Calculated properties

SnBr$_{2}$ in No. 136 by AM05 -> calculated direct gap E$_{g}$,dir 1.894 eV [observed: SnBr2 (Pnma): band gap 3.4 eV (powder, 300 K, diffuse reflectance)]